When a (110)-oriented surface of CrMo₂ (I4/mmm) (8.7-Å-thick slab) is calculated with DFT-PBEsol (remark: doubtful), the vacuum work function is 4.39 eV.

When a two-dimensional crystal of BN (P6̄m2) (3L) is calculated with DFT (LDA), the calculated lowest direct bandgap is 4.327 eV. In experiments on BN (hexagonal (layered), P63/mmc), the smallest direct gap is 6.42 eV (film, 300 K, photocurrent excitation spectroscopy).

When Cl substituting for N (next to 2 Hf, 1 Ti and 3 Zr) in HfZr2TiN4 (P2/m) (1 in 16) is calculated with TPSS, the N(E) within ~0.4 eV of E_F is 0.357 states/eV per atom.

We ran DFT (LDA) on neutral v_{N} in CNTi₂ (P4/mmm) (32-site supercell) and found that its N(E) within ~0.4 eV of E_F is 0.299 states/eV per atom.

We ran DFT-PBEsol on In_{Ti} in Li₄O₄Ti (Cmcm) (1/4 substitution) and found that its lattice parameter a is 8.006 Å, its unit-cell edge length b is 7.275 Å, its unit cell dimension c is 6.234 Å, its ⟨d_NN⟩ (dopant site, 4-fold coordination) is 2.040 Å and its relative variation of the volume per atom is 2.125 %.

We ran DFT-PBE on a (010)-oriented surface of CoNa₂O₄Ru (C2/m) (4.5-Å-thick slab) (remark: doubtful) and found that its net magnetization is 0.59 Bohr magnetons per atom.

When CaAg (R-3m) is calculated with WC, the N(E) within ~0.4 eV of E_F is 0.681 states/eV per atom.

We ran revPBE+D3(BJ) on neutral S_{P} in PS₃Zn (C2/m) (30-site supercell) (remark: doubtful: the moment doesn't fit the electron count, so bands are partly filled on this k-mesh) and found that its total magnetic moment per cell is 0.778 Bohr magnetons and its largest local magnetic moment (spin contribution) is 0.189 Bohr magnetons.

When a neutral F vacancy (site 4 of 4) in AlF3 (Cmcm) (24-atom cell) is calculated with DFT-PBE, the total magnetic moment per cell is 1 Bohr magnetons and the largest local magnetic moment (spin contribution) is 0.100 Bohr magnetons.

We ran rVV10 on BiS₃Sb (C2/m) and found that its cell volume per atom is 26.3 A^3/atom.

We ran PET-MAD-S 1.6 (machine-learned potential) on the (10-10) surface of ZrNbC2 (R-3m) (3.7 Å film) and found that its surface energy γ is 2.93 J m⁻².

We ran DFT-PBEsol on a (112̄0)-oriented surface of CHfNZr (R3m) (6.5-Å-thick slab) and found that its N(E) within ~0.2 eV of E_F is 0.483 states/eV per atom.

When HfPtSSe₃ (Pm) is calculated with PBE+D3(BJ), the cell volume per atom is 21.4 A^3/atom.

We ran RPBE on Ga₂InN₄Sc (Pm) (remark: doubtful: it includes the strain energy of another functional's geometry) and found that its heat of formation is -0.45 eV per atom.

When a sheet of Mo2S3Se is calculated with DFT (LDA), the CBM depth below vacuum is 4.46 eV.

We ran DFT-PBEsol on GeO₄Si (I4₁md) and found that its heat of formation is -2.28 eV per atom.

When neutral Va_{Te} (site 1 of 3) in MoSTe₃V (P3m1) (24-atom supercell, elemental reference states) is calculated with MACE-MPA-0 (machine-learned potential) (remark: doubtful: it includes the strain energy of another functional's geometry), the formation energy E_f is 0.91 eV.

When a (110)-oriented surface of Ag₂CdLi (Fm3̄m) (11.7-Å-thick slab) is calculated with r2SCAN+D3(BJ), the vacuum work function is 4.01 eV.

We ran DFT-PBEsol on a (110)-oriented surface of Mo (Im3̄m) (6.7-Å-thick slab) (remark: doubtful: it includes the strain energy of another functional's geometry) and found that its surface energy γ is 3.24 J m⁻². Experiment gives Mo (Im-3m) a mean surface energy of 1.96 J/m² (solid-vapor, at the melting point).

When orthorhombic GeN₂Zn is calculated with DFT (r2SCAN), the calculated E_gap is 2.32 eV. In the lab, GeN2Zn (Pna21) shows a band gap of 3.4 eV (vapor-liquid-solid grown, photoluminescence).

We ran SCAN on P_{S} in O3-type CrNaS₂ (P doping level: 25%) (remark: doubtful: the moment doesn't fit the electron count, so bands are partly filled on this k-mesh) and found that its calculated maximum bandgap in the neighbourhood of the Fermi energy is 0.598 eV and its calculated occupied-unoccupied gap is 0.000 eV.

We ran DFT-PBE on CdMgO₆Sn₂ (Cm) (remark: doubtful) and found that its one-third of the trace of the high-frequency dielectric tensor is 4.307 and its n_avg (long-wavelength limit, mean over directions) is 2.075.

When Cd substituting for Sc in Cu2ScGaO4 (P-3m1) (1 in 4) is calculated with DFT-PBE, the lattice parameter a is 3.155 Å, the unit cell dimension c is 11.60 Å, the ⟨d_NN⟩ (dopant site, 6-fold coordination) is 2.260 Å and the relative variation of the volume per atom is 1.603 %.

When HfPtSi₂ (Pmn2₁) is calculated with revPBE, the N(E) within ~0.2 eV of E_F is 0.302 states/eV per atom.